Computed values

* ScSiTe3 (P-31m, #162): HSE06+D3(BJ) theoretical direct band gap 1.492 eV, hole conductivity effective mass (directional harmonic mean) 0.300 m_e, G_Hill 23.82 GPa, Hill Young's modulus EH 57.95 GPa, c11 90.49 GPa, c12 19.50 GPa
* ScGaAl2N4 (Cmmm, #65), at 4 GPa: HSEsol theoretical direct band gap 3.493 eV
* Na2InGaH4 (Amm2), +0.8% uniaxial strain along [001]: DFT (r2SCAN) theoretical direct band gap 1.181 eV
* SnWMoS6 (Cm, #8), +1% uniaxial strain along [010]: DD-PBE0 theoretical direct band gap 0.792 eV
* GaAl2N3 (I-4m2, #119), -1% biaxial strain in the (001) plane: HSE06@PBE theoretical direct band gap 4.630 eV; vs experiment: GaAl2N3 (alloy, P63mc): band gap = 4.87 eV (film, optical transmittance and reflectance)
* Rb3AuI2 (Immm): DD-r²SCANH theoretical direct band gap 5.268 eV
* AgCuIn2Te4 (I-4), at 2 GPa: hybrid DFT (HSE06) theoretical direct band gap 1.103 eV
* ordered In0.5Al0.5Sb (R3m, #160), on the lattice of InGaSb2: hybrid DFT (HSE06) theoretical direct band gap 1.042 eV
* ordered Sr0.5Ca0.5O (I41/amd, #141): DFT (r2SCAN) theoretical direct band gap 3.934 eV
* Rb2SnTeO6 (R3, #146): DFT (PBEsol) theoretical direct band gap 2.647 eV
* HfZrSnS6 (Cm), +1% biaxial strain in the (001) plane: rVV10 theoretical direct band gap 0.902 eV
* HfZrS2Se2 (Cm, #8), +2% uniaxial strain along [010]: rev-vdW-DF2 theoretical direct band gap 0.576 eV
* BaCdOSe (P63mc, #186), +1.5% biaxial strain in the (0001) plane, other dimensions held: hybrid DFT (HSE06) theoretical direct band gap 2.531 eV
* Ga3PAs2 (P3m1, #156), +1% uniaxial strain along [0001]: hybrid DFT (HSE06) theoretical direct band gap 1.644 eV
* CsHO (Cmc21, #36): hybrid DFT (HSE06) theoretical direct band gap 5.429 eV
* beta-GaSe (P63/mmc, #194), at 1 GPa: evGW@r²SCAN theoretical direct band gap 2.465 eV; vs experiment: GaSe (P63/mmc) at ambient pressure: smallest direct gap = 1.97 eV (powder, diffuse reflectance)